Task: estimate the DD-RSH-CAM result for Cd1 Ge1 Rb2 S4 (I-4, tetragonal) (fixed K₂CdGeS₄ cell).
Answer: calculated bandgap 4.35 eV

Q: What does vdW-DF3-opt2 give for Mg₂Rh₄GaSi (magnesium rhodium gallium silicide) (P4/mmm, tetragonal)?
A: The calculated bandgap is 0.00 eV.

Task: estimate the HSE06 result for B2 N1 P1 (P3m1, trigonal) (+3% biaxial strain in (10-10), no Poisson relaxation).
Answer: calculated bandgap 1.13 eV

Q: What does DD-r2SCANH give for CdZn₆Te₇ (cadmium zinc telluride) (R3m, rhombohedral)?
A: The calculated bandgap is 2.18 eV.

Task: estimate the SCAN+rVV10 result for GaAl₂Sb₃ (gallium aluminum antimonide) (P3m1, trigonal) (8 GPa).
Answer: calculated bandgap 1.02 eV

Q: What does r2SCAN give for Al1 In3 P3 Sb1 (Cm, monoclinic)?
A: The calculated bandgap is 0.47 eV.

Task: estimate the PBEsol result for Sr3LaY3O9 (R3) (on the lattice of Ba3LaY3O9).
Answer: calculated bandgap 3.30 eV

Q: What does HISS give for Au4Al3 (I4/mmm)?
A: The calculated bandgap is 0.00 eV.

Task: estimate the HSE06 result for CdZnSe2 (P-4m2) (+2% biaxial strain in the (001) plane, other dimensions held).
Answer: calculated bandgap 1.71 eV
When unstrained CdZnSe2 (alloy, F-43m) is measured, the band gap is 2.1 eV (experimental value quoted from Adachi's 2009 compilation).

Task: estimate the HSE06 result for the Hf-Co compound Hf₂Co (P-3m1, trigonal) (fixed Hf₂Ru cell).
Answer: calculated bandgap 0.00 eV
In the lab, unstrained Hf2Co (E9_3, Fd-3m) shows a band gap of 0 eV (a metal, no gap).

Task: estimate the HSE06 result for the Ti-Pt-Cu compound TiPtCu (P-6m2, hexagonal).
Answer: calculated bandgap 0.00 eV

Task: estimate the B1WC result for BaTiO₃ (barium titanium oxide) (R-3, rhombohedral).
Answer: calculated bandgap 5.11 eV
As measured, BaTiO3 (P4mm) has a band gap of 3.15 eV.